Calculated properties

crystal, symmetry, case, functional, remark, result, experiment
sodium indate, R3̄m, -, r2SCAN, -, calculated direct band gap 1.371 eV, "NaInO2 (rhombohedral delafossite, R-3m): band gap 3.9 eV (powder, diffuse reflectance spectroscopy)"
Al₄As₃Sb, Cm, +3% isotropic strain within the (010) plane, LDA, -, V/N 24.8 Å³/atom, -
PbGe, F4̄3m, -, PBE, -, unit-cell edge length a 6.439 Å; mass density 6.962 g/cm^3; average distance from each atom to its closest neighbor 2.788 Å, -
Sn₂Ge₂SSe₃, Pm, -, LDA, -, calculated direct band gap 0.963 eV, -
CrHf₂N₃, C2/c, -, MACE-MPA-0 (machine-learned potential), -, bulk modulus K 211 GPa, -
L12 Pt₃Y, -, -, MACE-MPA-0 (machine-learned potential), without LO-TO splitting, highest phonon wavenumber at q = 0 (without LO–TO splitting) 180 cm⁻¹, -
In2GaN3, P3m1, -1.5% biaxial strain in the (0001) plane, PBEsol, -, strain energy 5.800 meV per atom; mean in-plane normal stress in the tension-positive convention -4.313 GPa, -
Ru2Pd2GeSi3, Pm, -, PBE, -, density of electronic states g(E) within roughly 0.2 eV on either side of the Fermi level 0.309 states/eV per atom, -